Calculated properties

Formula; Space group; System; Theory; Remark; Result; observed
KAg3ZnC6N6; P312; -; HLE16; -; hole mass (harmonic mean over directions) 1.735 m_e; -
CoNi7B4; Amm2; -1% uniaxial strain along [001]; PBEsol+DMFT; -; calculated band gap 0.00 eV; -
C2CuN2Se2; C2/m; under 1 GPa pressure; SOGGA11; doubtful; net moment 0.00 μB per atom; -
Al5Ga2P4As3; R3m; biaxial ε_∥ = +1%, (10-10) plane; HSE06; -; volume 21.7 Å³ per atom; -
MoCu; Pmma; on the lattice of MoIr; r2SCAN; -; "mean distance to the nearest neighbour 2.639 Å; mean distance from the Cu site to its 12 nearest neighbours 2.750 Å"; -
CaSr2BaS4; Cmmm; biaxial ε_∥ = -2%, (001) plane; PBEsol; -; volume 26.2 Å³ per atom; -
Al4InP4Sb; R3m; biaxial ε_∥ = +3%, (0001) plane; PET-OMAD-S (machine-learned potential); -; "energy relative to the unstrained cell 17.75 meV/atom; mean in-plane stress, positive in tension 3.935 GPa"; -
CaNa2Br4; I4/mmm; -; rMS-RPBEl; -; volume 38.1 Å³ per atom; -
copper germanium selenide; Cc; -1% [100] uniaxial strain; HSE06; -; calculated smallest direct gap 0.460 eV; unstrained Cu2GeSe3 (Cc): band gap = 0.81 eV (300 K, optical absorption edge)
CoNi3Mn; I4mm; -; HSEsol; -; calculated band gap 0.00 eV; -
K2GeClBr5; I4mm; -; CAM-B3LYP; -; calculated band gap 4.72 eV; -
Ta3MnFe2; P4/mmm; -; TM; -; volume 14.1 Å³ per atom; -
Ag2HgSnS2Se2; Amm2; -; r2SCAN; -; "onset of strong absorption (10 per μm) 1.582 eV; reflectance at 589 nm 26.20 %; refractive index at 589 nm 2.830; refractive index at 193 nm 2.142; extinction coefficient at 193 nm 1.593"; -
NbTaSrBa3O9; P3m1; biaxial ε_∥ = +3%, (0001) plane; evGW@r2SCAN; -; calculated band gap 5.21 eV; -
Ru2Mg2O7; Fd-3m; -; PBEsol; -; density of states within about 0.4 eV of the Fermi level 0.651 states/eV per atom; -
InGe2Te3; Immm; +3% biaxial strain parallel to (001), zero out-of-plane strain; r2SCAN; -; "density of states within about 0.2 eV of the Fermi level 0.357 states/eV per atom; energy relative to the unstrained cell 17.17 meV/atom; mean in-plane stress, positive in tension 3.085 GPa"; -
SnTi4Se6Te4; P3m1; -; r2SCAN+rVV10; -; density of states within about 0.4 eV of the Fermi level 0.427 states/eV per atom; -
SnTaTi2; P42/mmc; biaxial ε_∥ = -1%, (001) plane; r2SCAN+SOC; -; "density of states within about 0.2 eV of the Fermi level 1.489 states/eV per atom; energy relative to the unstrained cell 3.156 meV/atom; mean in-plane stress, positive in tension -2.905 GPa"; -
TiCuCdSe4; I-4; -; LDA; -; volume 23.2 Å³ per atom; -
HfTi2SrO6; P4/mmm; under 4 GPa pressure; MACE-MPA-0 (machine-learned potential); -; volume 11.5 Å³ per atom; -
RbAgCu2H4; F-43m; -; PBEsol; doubtful: the gap is so narrow that the bands may be crossed or inverted; calculated smallest direct gap 0.795 eV; -
Ge2S3H2; R-3; biaxial ε_∥ = +0.75%, (0001) plane; HSE06+D3; -; calculated band gap 3.71 eV; -
Co2Zr3Sc2; C2/m; under 3 GPa pressure; HSE06; -; calculated band gap 0.00 eV; -
calcite-type gallium borate; -; -; PBEsol; -; "onset of strong absorption (10 per μm) 5.935 eV; reflectance at 589 nm 10.57 %; refractive index at 589 nm 1.963; extinction coefficient at 589 nm 0.000; refractive index at 193 nm 2.622; extinction coefficient at 193 nm 0.358"; -